DFT results

With LDA, we obtain for cubic Bi₂O₃ in No. 227 a Poisson's ratio (Hill average) of 0.321.
Calculations on cubic ordered Ba₀.₅Sr₀.₅NbO₃ in No. 225 with PBEsol yield a Poisson's ratio (Hill average) of 0.291, a longitudinal speed of sound in a polycrystal of 6.988 km/s, a transverse speed of sound in a polycrystal of 3.795 km/s and an elastic Debye temperature of 532.8 K.
With PBE, we obtain for GaAl3N4 in P-43m a Poisson's ratio (Hill average) of 0.245, a Vickers hardness (empirical estimate) of 17.44 GPa, a longitudinal speed of sound in a polycrystal of 9.332 km/s, a transverse speed of sound in a polycrystal of 5.423 km/s and an elastic Debye temperature of 807.4 K.
With PBE, we obtain for L12 Sn₃La a Poisson's ratio (Hill average) of 0.300, a longitudinal speed of sound in a polycrystal of 3.370 km/s, a transverse speed of sound in a polycrystal of 1.803 km/s and an elastic Debye temperature of 196.1 K. As measured, Sn3La (Pm-3m) has a Debye temperature of 205 K (calorimetric, experimental value quoted from Bucher et al.).